First-principles data

| crystal | space group | system | functional | computed band gap [eV] | experiment |
|---|---|---|---|---|---|
| Zn4Te3S | Cm, no. 8 | +2% uniaxial strain along [010] | HSE06@PBE | 1.44 | - |
| CdZn3S2Se2 | P3m1, no. 156 | -3.6% biaxial strain in the (0001) plane | LDA | 0.28 | - |
| CdZnSi2O6 | R3, no. 146 | - | PBEsol | 3.00 | - |
| InAlPSb | Pmm2, no. 25 | - | HSE06@PBE | 0.84 | - |
| Li4NH | I41/a, no. 88 | - | HSE06@PBE | 3.10 | - |
| SrTiO3 | P4mm, no. 99 | on the lattice of BaTiO3 | PBEsol | 1.80 | unstrained SrTiO3 (perovskite): band gap = 3.2 eV (indirect, approximate) |
| CdCl2-type NiCl2 | - | +2% biaxial strain in the (0001) plane | rev-vdW-DF2 | 0.85 | unstrained NiCl2 (R-3m): band gap = 4.7 eV |
| Bi5GaSe4Te5 | P3m1, no. 156 | - | r2SCAN | 0.29 | - |
| ferroelectric LiTaO3 | - | - | r2SCAN | 4.36 | band gap = 4.7 eV |
| cotunnite (PbCl2) | Pnma | - | PBE | 3.87 | band gap = 4.86 eV (orthorhombic, 5 K, from n=1 and n=2 excitons, assumed hydrogenic, exciton series) |
| HfMoN2 | P-3m1, no. 164 | -0.8% biaxial strain in the (11-20) plane | PBEsol | 0.00 | - |
| TiMoGe2 | P-6m2, no. 187 | - | PBE | 0.00 | - |
| Ga3AlN4 | P3m1, no. 156 | -0.8% uniaxial strain along [0001] | GW (G0W0 from PBEsol) | 3.69 | Al0.25Ga0.75N (alloy): optical gap = 4.2 eV (film, nanostructure, 10 K, approximate absorption edge, waveguide layer in GaN quantum dot heterostructure, photoluminescence excitation) |
| BaSrTi2O6 | P4/mmm, no. 123 | - | r2SCAN | 2.22 | BaSrTi2O6 (alloy, Pm-3m): band gap = 3.46 eV (film, optical absorption edge) |
| GePbCSn | P3m1, no. 156 | at 4 GPa | r2SCAN | 0.00 | - |
| GeSi3C4 | P3m1 | +0.75% biaxial strain in the (0001) plane | GW (G0W0 from PBEsol) | 2.78 | - |